DFT results

Within revPBE0, Pb4SnS3TeSe (space group Imm2) is found to have a calculated band gap of 1.38 eV.

When unstrained BN (hexagonal, P63/mmc) is measured, the band gap is 6.4 eV (approximate). Within MN15, hexagonal BN (-1.2% biaxial strain in the (0001) plane) is found to have a calculated band gap of 7.08 eV.

Within RS-DDH, Al1 B2 Ba1 Ga1 O7 (space group R3) is found to have a calculated band gap of 8.18 eV.

CaLa2Zn (space group P4/mmm) (+1.6% biaxial strain in the (100) plane, other dimensions held) was studied in r2SCAN meta-GGA, where its calculated band gap equals 0.00 eV.

Within HSEsol, In1 Mg1 Y2 (space group Immm) is found to have a calculated band gap of 0.00 eV.

Within HISS, Bi1 In1 O4 (space group Cmmm) (-0.75% biaxial strain in the (001) plane) is found to have a calculated band gap of 2.25 eV.

Within HSE06+D3, Bi1 C4 O6 Sb1 (space group Cm) is found to have a calculated band gap of 3.45 eV.

In the lab, GaN (F-43m) shows a band gap of 3.3 eV (zincblende, extrapolated to 0 K). Within DFT (PBEsol), beta-GaN is found to have a calculated band gap of 1.74 eV.

Within r2SCAN meta-GGA, Pb3 Se1 Te2 (space group Immm) (+2% biaxial strain in the (001) plane) is found to have a calculated band gap of 0.78 eV.

Within mBEEF, Ba2 Ge1 O6 Zr1 (space group Fm-3m) (on the lattice of Ba2ZrSnO6) is found to have a calculated band gap of 3.15 eV.

As measured, Ga2 Te5 (I4/m) has a smallest direct gap of 1.36 eV (film, optical absorption corrected for scattering). Within LDA (VWN), Ga2 Te5 (space group I4/m) is found to have a calculated band gap of 0.92 eV.

As measured, V (Im-3m) has a band gap of 0 eV (a metal, no gap). Within r2SCAN meta-GGA, V (space group Im-3m) (started as bcc) is found to have a calculated band gap of 0.00 eV.

As1 B4 P1 Sb2 (space group I-42m) was studied in HSE06 hybrid DFT, where its calculated band gap equals 1.32 eV.

Within LDA (VWN), SrInSnH (space group P3m1) is found to have a calculated band gap of 0.31 eV.

delafossite CuAlO2 (space group R-3m) (-1% uniaxial strain along [0001]) was studied in AM05, where its calculated band gap equals 2.00 eV.

Within r2SCAN meta-GGA, Se5 Si1 Sr2 (space group Cm) (on the lattice of Ba2SiSe5) is found to have a calculated band gap of 1.42 eV.